Task: estimate the GW (G0W0 from PBE) result for Mg3S2Se (P-3m1).
Answer: calculated Eg 3.26 eV

Q: What does GGA-PBEsol give for Pt2CoCu9 (P4/mmm, #123)?
A: The net spin moment is 0.13 Bohr magnetons per atom.

Task: estimate the PET-OMat-S (machine-learned potential) result for In4Ga3Sb7 (R3m, #160) (remark: without LO-TO splitting).
Answer: highest Γ-point phonon frequency 200 cm⁻¹

Q: What does GGA-PBE give for ordered NbW0.5Mo0.5O4 (C2/m, #12) (+0.8% biaxial strain parallel to (100))?
A: The maximum distance from Mo to its first-shell neighbors is 2.083 Å and the out-of-plane strain ε⊥ for the (100) orientation is -0.939 %.

Q: What does GGA-PBEsol give for MgNiTi2O6 (R3, #146) (P = 5 GPa)?
A: The net spin moment is 0.20 Bohr magnetons per atom.

Q: What does GGA-PBE give for Nb2S5 (I4/mmm, #139)?
A: The speed of sound (shear waves, polycrystal) is 2.733 km/s and the Debye temperature derived from elastic moduli is 280.9 K.

Q: What does GGA-PBE give for BiSmCuO4 (I4mm, #107) (+0.8% [100] uniaxial strain)?
A: The unit-cell parameter c is 12.63 Å, the density ρ is 8.241 g/cm³, the nearest-neighbor distance averaged over all atoms is 2.165 Å, the d_min(Cu–first shell) is 1.963 Å, the maximum distance from Cu to its first-shell neighbors is 1.987 Å and the average transverse strain is -0.303 %.

Q: What does r²SCAN give for AlZrCN (P4/mmm) (+1.5% biaxial strain in the (001) plane) (remark: without LO-TO splitting)?
A: The highest Γ-point phonon frequency is 631 cm⁻¹.

Q: What does GFN1-xTB (tight binding) give for Ge3C (Cm, #8)?
A: The lowest Γ-point phonon frequency excluding acoustic modes (imaginary reported as negative) is 40.05 cm⁻¹.

Task: estimate the GGA-PBE result for SiNbN2 (I4_1/amd, #141).
Answer: density of electronic states g(E) within roughly 0.2 eV on either side of the Fermi level 0.439 states/eV per atom

Task: estimate the GGA-PBEsol result for Cs3MgCl5 (I4/mcm).
Answer: elastic modulus C33 22.33 GPa, elastic modulus C44 10.71 GPa, isotropic Poisson ratio (VRH) 0.260, longitudinal sound velocity vl (polycrystalline) 2.677 km/s, speed of sound (shear waves, polycrystal) 1.526 km/s and Debye temperature derived from elastic moduli 155.9 K

Task: estimate the GGA-PBEsol result for BaSrTi2O6 (P4/mmm) (+1.5% biaxial strain in the (100) plane, other dimensions held).
Answer: strain energy 6.883 meV per atom and mean in-plane normal stress in the tension-positive convention 5.989 GPa

Q: What does GGA-PBEsol give for Cu2CoSnS4 (C2, #5)?
A: The largest local magnetic moment (spin contribution) is 1.861 μB.

Q: What does PBE+D3(BJ) give for WMo3SeTe7 (Pm)?
A: The atomic volume is 23.8 Å³/atom.

Task: estimate the GGA-PBEsol result for SnGeSi2O8 (P1) (+0.75% uniaxial strain along [001]).
Answer: effective mass of electrons 1.02 mₑ

Q: What does GGA-PBE give for Ti2MoFe (P2/m, #10)?
A: The net spin moment is 0.10 Bohr magnetons per atom.

When unstrained La2O3 (Ia-3) is measured, the volume is 18.62 Å³/atom (diffraction).
Q: What does PET-OMat-S+D3(BJ) (machine-learned potential) give for A-La2O3 (-2% [0001] uniaxial strain)?
A: The atomic volume is 16.0 Å³/atom.

Task: estimate the PBE+D3(BJ) result for ordered W0.5Mo0.5S1.5Te0.5 (P3m1, #156) (-0.8% biaxial strain parallel to (0001)).
Answer: strain energy 2.117 meV per atom and mean in-plane normal stress in the tension-positive convention -2.125 GPa

Task: estimate the GGA-PBE result for layered perovskite Sr2MoO4 (I4/mmm, #139).
Answer: E_f -2.51 eV atom⁻¹

Q: What does GGA-PBE give for ordered Ba0.75Sr0.25CoO3 (Pm, #6) (ferromagnetic) (remark: doubtful: it includes the strain energy of another functional's geometry)?
A: The E_f is -1.93 eV atom⁻¹.

Q: What does GGA-PBE give for SrHfSb6 (Cm, #8) (P = 1.5 GPa)?
A: The density of electronic states g(E) within roughly 0.2 eV on either side of the Fermi level is 0.463 states/eV per atom.

In experiments on unstrained CoF2 (rutile, P42/mnm), the ordered moment is 2.57 μB (powder, for Co, neutron diffraction).
Q: What does GGA-PBE give for CoF2 (P4_2/mnm, #136) (-2.4% biaxial strain parallel to (001))?
A: The largest local magnetic moment (spin contribution) is 2.587 μB, the strain energy is 7.020 meV per atom and the mean in-plane normal stress in the tension-positive convention is -3.531 GPa.

Task: estimate the GGA-PBE result for SrHf3O6 (P4/mmm).
Answer: N(EF) 0.547 states/eV per atom

Task: estimate the LDA result for In2GaSb2Bi (Imm2, #44) (-3% [001] uniaxial strain).
Answer: longitudinal stress in uniaxial tension (+) or compression (−) -1.066 GPa